Calculated properties

We ran HSE06 hybrid DFT on As3Ga5Te3 (Pmm2) and found that its theoretical band-gap energy is 0.40 eV.

When GaAl2BO6 (Pmn21) is calculated with HSE06 hybrid DFT, the theoretical band-gap energy is 6.50 eV.

When CoLaO3 (P-1) is calculated with HSE06 hybrid DFT, the theoretical band-gap energy is 2.39 eV. When CoLaO3 (rhombohedral distorted perovskite, R-3c) is measured, the band gap is 0.6 eV.

We ran DFT (PBE) on K2MgTiSe4 (Fddd) and found that its theoretical band-gap energy is 1.68 eV.

When Ag3KTe2 (P321) is calculated with HSE06 hybrid DFT, the theoretical band-gap energy is 1.55 eV.

We ran r2SCAN meta-GGA on IrLiZn2 (Fm-3m) and found that its theoretical band-gap energy is 0.00 eV.

When Be7Ni16W6 (Fm-3m) is calculated with r2SCAN meta-GGA, the theoretical band-gap energy is 0.00 eV.

We ran r2SCAN meta-GGA on RbTbZnTe3 (Cmcm) (remark: 4f levels left out) and found that its theoretical band-gap energy is 1.75 eV.